Calculated properties

* orthorhombic ordered In0.5Ga0.5N (space group Pmn21): GW (G₀W₀@PBE) calculated band-gap energy 1.03 eV [measured: In0.5Ga0.5N (alloy, wurtzite, P63mc): band gap = 1.75 eV (film, 295 K, optical absorption)]
* hexagonal ordered TiSi0.5Ge0.5 (space group P-6m2), neutral C in an interstitial position (C_i), periodic cell with 36 atoms: DFT-PBEsol displacement d_max of the most displaced host atom 0.135 Å